Computed values

HfO$_2$ [P4$_2$/nmc], -2.4% biaxial strain in the (001) plane by PBEsol -> cell volume per atom 10.4 Å3/atom; vs experimental value: unstrained HfO2 (P21/c): volume = 11.53 Å³/atom (diffraction)
In$_4$TeSe$_2$S, 2D sheet by LDA -> conduction-band effective mass 0.18 m_0
FeCoNiAl [P4mm], +4.5% shear strain between [100] and [001] by PBEsol -> N(E) within ~0.2 eV of E$_F$ 0.910 states/eV per atom, Fermi velocity averaged over the Fermi surface 2.296 10⁵ m/s, degree of spin polarisation around E$_F$ -59.31 %, largest local magnetic moment (spin contribution) 2.747 μ_B, strain energy E$_s$ 9.018 meV atom⁻¹, τ 5.672 GPa
SnSiGe$_2$O$_8$ [P$\bar{1}$], +0.5% biaxial strain in the (001) plane by PBE -> cell volume per atom 10.0 Å3/atom